When Zr<sub>8</sub>CN<sub>7</sub> (space group C2/m) (under uniaxial strain of +2.4% in the [100] direction) is calculated with DFT-PBE, the cell length a is 21.22 angstrom, the b is 3.339 angstrom, the unit cell dimension c is 5.618 angstrom, the crystal density is 7.036 g/cm3, the average nearest-neighbor distance is 2.291 angstrom and the shortest Zr nearest-neighbour distance is 2.286 angstrom.
When hexagonal MgB<sub>2</sub> (at 9 gigapascals) is calculated with DFT-PBE, the electronic density of states near the Fermi level (within about 0.2 eV) is 0.227 states/eV per atom, the mean magnitude of the group velocity on the Fermi surface is 8.502 10⁵ m/s, the direction-averaged Drude plasma frequency is 7.258 eV, the unscreened plasma energy in the basal plane is 7.315 eV, the free-carrier plasma energy in the c direction is 7.141 eV and the direction-averaged resistivity scaling figure of merit (ρ<sub>0λ</sub>) is 8.708 10⁻¹⁶ Ω m². Measurements on MgB2 (P6/mmm) find a plasma energy of 6.3 eV (roughly, along c, from the spectral weight below 1.7 eV, at room temperature, by ellipsometry and reflectivity, on a single crystal). Measurements on MgB2 (P6/mmm) at ambient pressure find a plasma energy of 6.3 eV (in the basal plane, 295 K, ellipsometry and reflectivity).
When Sr2MgWO6 (space group I4/m) (+1% biaxial strain in the (001) plane) is calculated with HSE06@PBE, the computed lowest direct bandgap is 4.788 eV. In the lab, unstrained Sr2MgWO6 (I4/m) shows an optical gap of 3.6 eV (at room temperature, from the onset of optical absorption).
When Hf3N2O3 (space group Cmcm) (-0.75% uniaxial strain along [100]) is calculated with DFT-r2SCAN, the mean atomic volume is 14 Å³ per atom.
We ran WC on Y<sub>6</sub>AlC<sub>2</sub>Pb (space group P4/mmm) (under biaxial strain of -3% in the (001) plane) and found that its computed band gap is 0.0 eV.
We ran MACE-MPA-0 (machine-learned potential) on Sc2AlGa3N6 (space group Cm) and found that its lowest optical-branch frequency at the BZ center (negative for an imaginary mode) is 121.5 1/cm.
We ran DFT-r2SCAN on MnZn (space group Pm-3m) and found that its net spin moment is 1.9 Bohr magnetons per atom.
We ran PBE+U on SrVBO<sub>4</sub> (space group Ccc2) and found that its mean atomic volume is 16 Å³ per atom.
When γ-Li<sub>2</sub>BeSiO<sub>4</sub> (-1.5% biaxial strain parallel to (001), zero out-of-plane strain) is calculated with DFT-PBEsol, the computed lowest direct bandgap is 5.852 eV.
When RbCdGeAs<sub>2</sub> (space group P-1) (under uniaxial strain of -1.2% in the [100] direction) is calculated with DFT-PBE, the strain-induced change in total energy is 0.323 meV per atom and the uniaxial stress (tension positive) is -0.268 GPa.
We ran MACE-MPA-0 (machine-learned potential) on Sc<sub>2</sub>OSeTe (space group Cm) (remark: doubtful: the cells may differ in a second way, such as a distortion that only some of them made, so their differences needn't come from the stated change) and found that its mean atomic volume is 20 Å³ per atom.
We ran r²SCAN+D3(BJ) on β-Hg<sub>2</sub>MoO<sub>4</sub> (under uniaxial strain of +2.4% in the [001] direction) and found that its hole effective mass (harmonic mean over directions) is 0.823 m_e, its strain-induced change in total energy is 0.591 meV per atom and its uniaxial stress (tension positive) is 0.506 GPa.
We ran DFT-r2SCAN on Al (space group I4<sub>1</sub>/amd) (remark: doubtful) and found that its mean atomic volume is 19 Å³ per atom. In experiments on Al (Fm-3m), the volume is 16.41 Å³/atom (diffraction).
We ran DFT-PBE on CoCu<sub>2</sub> (space group Fm-3m) and found that its formation energy per atom is 0.7 eV atom⁻¹.
We ran WC on a free-standing 2D crystal of TiSSe (remark: doubtful) and found that its E<sub>vac</sub> − E<sub>F</sub> is 5.5 eV.
When tetragonal BaTiO3 (space group P4mm) is calculated with GW (G0W0 from PBE), the computed band gap is 3.3 eV. Measurements on it find a band gap of 3.3 eV (perovskite, approximate).
When NaHSO4 (space group P21/c) (+1.2% shear strain between [100] and [010]) is calculated with HSE06@PBE, the computed lowest direct bandgap is 7.796 eV.
When BaZnFeH6 (space group F-43m) is calculated with SevenNet-0 (machine-learned potential), the mean atomic volume is 11 Å³ per atom.
We ran DFT-PBEsol on K<sub>2</sub>NiO<sub>2</sub> (space group I4/mmm) (under biaxial strain of -3% in the (001) plane) and found that its lowest optical-branch frequency at the BZ center (negative for an imaginary mode) is 89.80 1/cm.
We ran DFT (LDA) on CaPbTi<sub>2</sub>O<sub>6</sub> (space group P4mm) (under uniaxial strain of +1.2% in the [110] direction) and found that its strain-induced change in total energy is 1.282 meV per atom and its uniaxial stress (tension positive) is 2.996 GPa.
When ZrWMo<sub>2</sub>Se<sub>2</sub>Te<sub>6</sub> (space group Pm) (at 2 gigapascals) is calculated with rev-vdW-DF2, the longest W–neighbour distance in the first coordination sphere is 2.795 angstrom and the volume change is -4.681 %.
When Sc<sub>2</sub>AlN<sub>3</sub> (space group C2/m) (under uniaxial strain of -3% in the [100] direction) is calculated with PET-MAD-S 1.6+D3(BJ) (machine-learned potential), the strain-induced change in total energy is 13.80 meV per atom and the uniaxial stress (tension positive) is -14.46 GPa.
When Ta<sub>2</sub>W<sub>3</sub>VC<sub>6</sub> (space group Cm) (under biaxial strain of -2% in the (010) plane) is calculated with DFT-PBEsol, the mean atomic volume is 10 Å³ per atom.
When BaNi<sub>2</sub>PbSi (space group I4mm) (at the lattice parameters of BaNi<sub>2</sub>GeSi) is calculated with DFT-PBE, the average nearest-neighbor distance is 2.527 angstrom and the average nearest-neighbor distance at the 4-coordinate Pb site is 2.581 angstrom.